DFT results

compound & space group & system & theory & remark & result & lab value \\
\hline
Al$_2$InAs$_3$ & P3m1 & - & r2SCAN & - & volume 24.6 Å³/atom & - \\
Sr₂AsBr & R-3m & - & WC & - & lowest optical phonon at the zone centre (negative if imaginary) 69.87 cm⁻¹ & - \\
B2 TiOs & Pm-3m & - & PBE & doubtful & mean Fermi velocity 6.354 10⁵ m/s & - \\
L12 Pd$_3$Ti & - & - & PET-OMAD-S (machine-learned potential) & - & longitudinal speed of sound in a polycrystal 5.488 km/s; transverse speed of sound in a polycrystal 3.028 km/s; elastic Debye temperature 412.4 K & - \\
InAlN2 & R3m & - & PBEsol & without LO-TO splitting & highest zone-center phonon 770 cm-1 & - \\
Al$_2$NP & Pmc2$_1$ & - & PET-OMat-S (machine-learned potential) & - & formation energy -0.86 eV/atom & - \\
Nb$_2$TiC$_3$ & P$\bar{3}$m1 & - & PBEsol & - & density 7.003 g/cm³; mean distance to the nearest neighbour 2.194 Å; lattice constant a 3.115 Å; lattice constant c 7.609 Å; mean distance from the Ti site to its 6 nearest neighbours 2.176 Å & - \\
c-boron monoarsenide & - & - & PBE & - & calculated band gap 1.23 eV & band gap 1.82 eV (cubic (zinc blende), single crystal, 300 K, UV-visible absorption) \\
Sn$_2$Li$_5$ & R$\bar{3}$m & - & PET-OMat-S (machine-learned potential) & - & formation energy -0.41 eV/atom & formation enthalpy -282 kJ/mol (δ) \\
Cd3PbF8 & Pm-3m & - & PBEsol & - & electron effective mass 1.99 m_e & - \\
Cs3NaI4 & Pm-3m & - & LDA & - & bulk modulus 14 GPa & - \\
α-germanium(II) telluride & R3m & +1.6% biaxial strain in the (0001) plane & PBEsol & - & shear modulus (Hill average) 23.04 GPa; Young's modulus (Hill average) 58.26 GPa; elastic constant C11 98.48 GPa; elastic constant C12 15.25 GPa; elastic constant C13 24.37 GPa & unstrained GeTe (R3m): shear modulus 20 GPa (resonant ultrasound spectroscopy at room temperature), Young's modulus 50.9 GPa (resonant ultrasound spectroscopy at room temperature) \\
AlRu$_2$Mo & P4/mmm & - & BLYP & doubtful: it includes the strain energy of another functional's geometry & formation energy -0.23 eV/atom & - \\
B4 zinc monoxide & - & - & PBEsol & - & shear modulus (Hill average) 40.77 GPa; Young's modulus (Hill average) 111.8 GPa; elastic constant C11 204.0 GPa; elastic constant C12 123.8 GPa; elastic constant C13 109.4 GPa & shear modulus 44.2 GPa, Young's modulus 123 GPa (298 K, isotropic average from single-crystal elastic constants), C11 207 GPa (wurtzite, 298 K), C12 117.7 GPa (300 K), C13 105.1 GPa (single crystal, 300 K) \\
antiperovskite potassium auride oxide & - & -0.5% biaxial strain in the (001) plane & PBEsol & - & longitudinal speed of sound in a polycrystal 3.146 km/s; transverse speed of sound in a polycrystal 1.810 km/s; elastic Debye temperature 197.6 K & - \\
K$_2$PdBr$_4$ (dipotassium tetrabromopalladate) & P4/mmm & - & PBEsol & - & formation energy -1.29 eV/atom & formation enthalpy -908.8 kJ/mol \\
hexagonal tantalum diboride & - & - & PET-OMAD-S (machine-learned potential) & - & shear modulus (Hill average) 182.0 GPa; Young's modulus (Hill average) 445.3 GPa; elastic constant C11 521.4 GPa; elastic constant C12 123.1 GPa; elastic constant C13 190.2 GPa; elastic constant C33 373.2 GPa & shear modulus 228 GPa (powder), Young's modulus 551 GPa (powder) \\
K$_2$Te (dipotassium telluride) & Fm$\bar{3}$m & - & optB88-vdW & - & lowest optical phonon at the zone centre (negative if imaginary) 107.2 cm⁻¹ & - \\
InB2P2As & P3m1 & - & PET-OMat-S (machine-learned potential) & - & shear modulus (Hill average) 51.21 GPa; Young's modulus (Hill average) 130.2 GPa; elastic constant C11 147.4 GPa; elastic constant C12 30.80 GPa; elastic constant C13 83.91 GPa; elastic constant C33 210.9 GPa & - \\
rock-salt sodium fluoride & - & - & PBE & - & volume 13.1 Å³/atom & volume 12.44 Å³/atom (303 K, diffraction) \\
CaAl$_2$S$_4$ (calcium thioaluminate) & I$\bar{4}$ & - & PBEsol & - & bulk modulus 33 GPa & - \\
Cr (elemental chromium) & Im$\bar{3}$m & at 6 GPa & PET-OMAD-S (machine-learned potential) & - & shear modulus (Hill average) 100.8 GPa; Young's modulus (Hill average) 269.3 GPa; elastic constant C11 468.1 GPa; elastic constant C12 177.2 GPa; elastic constant C44 78.52 GPa; Poisson's ratio (Hill average) 0.336 & Cr (Im-3m) at ambient pressure: shear modulus 121 GPa (treated as isotropic solid), Young's modulus 279 GPa (293 K), C12 66 GPa (single crystal); Cr (bcc, Im-3m) at ambient pressure: C11 339.8 GPa (298 K), C44 99 GPa (298 K), Poisson's ratio 0.21 \\
hexagonal niobium diboride & - & +0.5% uniaxial strain along [0001] & MACE-MPA-0 (machine-learned potential) & - & energy relative to the unstrained cell 0.180 meV/atom; uniaxial stress, positive in tension 1.213 GPa & - \\
CuAl2-type In$_2$Cu & - & - & LDA & - & calculated band gap 0.00 eV & - \\
Ta$_2$HfCN$_2$ & P3m1 & - & PBEsol & - & density 14.64 g/cm³; mean distance to the nearest neighbour 2.202 Å; lattice constant a 3.145 Å; lattice constant c 7.685 Å; mean distance from the Ta site to its 6 nearest neighbours 2.203 Å & - \\
InSc$_2$N$_3$ & I4/mmm & - & PBEsol & - & formation energy -1.30 eV/atom & - \\
TiTaCu2 & P-6m2 & - & PBEsol & - & lowest optical phonon at the zone centre (negative if imaginary) 67.17 cm⁻¹ & - \\
CdAg$_2$Y & Fm$\bar{3}$m & - & PBEsol & without LO-TO splitting & highest zone-center phonon 167 cm-1 & - \\
Zn$_2$CdS$_3$ & I$\bar{4}$m2 & - & PBEsol & - & volume 21.0 Å³/atom & - \\
B1 yttrium monoarsenide & - & - & r2SCAN & - & volume 24.7 Å³/atom & volume 24.21 Å³/atom (diffraction) \\
zinc-blende gallium monoarsenide & F$\bar{4}$3m & -3% biaxial strain in the (001) plane & MS2 & - & calculated smallest direct gap 1.048 eV & unstrained GaAs (zincblende, F-43m): band gap 1.43 eV \\
wurtzite ZnS & P63mc & started as wurtzite & WC & - & calculated band gap 2.12 eV & band gap 3.91 eV (2H, 2 K, gap at Gamma) \\